[SCAN+rVV10] CrSi (P4/nmm, tetragonal), (110) face, 10.6 Å thick: average DOS within approximately ±0.2 eV of the Fermi level = 0.548 states/eV per atom
[r²SCAN+D3(BJ)] BiSbSe₂Te (R3m, rhombohedral), 2D slab, 1 ML: E_vac − E_VBM = 5.79 eV
[optB86b-vdW] GaNi₂Ca (P6₃/mmc, hexagonal): average DOS within approximately ±0.4 eV of the Fermi level = 0.615 states/eV per atom
[GGA-PBEsol] Pt₄Co (R3̄m, rhombohedral), (101̄1) face, 7.1 Å thick: average nearest-neighbor distance = 2.578 Å, z_max − z_min of the slab's atomic positions = 6.557 Å, shortest interatomic distance d_min = 2.511 Å
[r²SCAN] ZnHg₄S₅ (I4̄m2, tetragonal), (100) face, 4.1 Å thick: E_vac − E_VBM = 5.63 eV
[GGA-PBEsol] IrRaNaH₆ (F4̄3m, cubic), neutral point defect Oᵢ, 36-atom host supercell: theoretical largest spacing between adjacent energy levels near the Fermi level = 2.081 eV, theoretical energy gap between occupied and unoccupied states = 0.000 eV
[r²SCAN] MnTe (F-43m): V/N = 32.5 Å^3/atom; vs measured: MnTe (P63/mmc): volume = 25.20 Å³/atom (diffraction)
[EAM (force field)] NiAgCu4Al2 (R3m): elastic constant C11 = 166.4 GPa, elastic constant C12 = 92.61 GPa, elastic constant C13 = 71.32 GPa, elastic constant C33 = 180.6 GPa, elastic constant C44 = 15.40 GPa
[HSE] WYN₃ (Cmcm, orthorhombic), (001) face, 9.0 Å thick: theoretical smallest valence-to-conduction band gap at the same k-point = 2.499 eV
[PET-OMat-S (machine-learned potential)] Zr₂LiN₃ (P3̄m1, trigonal): V/N = 12.0 Å^3/atom
[GGA-PBEsol] W₂NbTiN₄ (Amm2, orthorhombic), neutral point defect V_W (site 2 of 2), 24-atom host supercell: average DOS within approximately ±0.4 eV of the Fermi level = 0.238 states/eV per atom
[GGA-PBEsol] Hf4MoPd3 (P4/mmm), neutral Hf vacancy (8-fold site), 32-atom cell: average DOS within approximately ±0.4 eV of the Fermi level = 0.818 states/eV per atom